Q: What does BLYP give for Cu1 F1 In1 N1 [P3m1]?
A: The formation energy from the elements is -0.54 eV/atom.

Q: What does PBE give for Cd2 O4 Sn1 Zn1 [P4mm]?
A: The formation energy from the elements is -0.94 eV/atom.

Q: What does PBE give for ferroelectric LiTaO₃?
A: The formation energy from the elements is -2.71 eV/atom.
Measurements on it find a formation enthalpy of -1416 kJ/mol (rhombohedral, powder, 298 K, oxide melt solution calorimetry with thermochemical cycle).

Task: estimate the PET-OMat-S (machine-learned potential) result for Al1 As1 Ga1 P1 [I2₁2₁2₁].
Answer: formation energy from the elements -0.46 eV/atom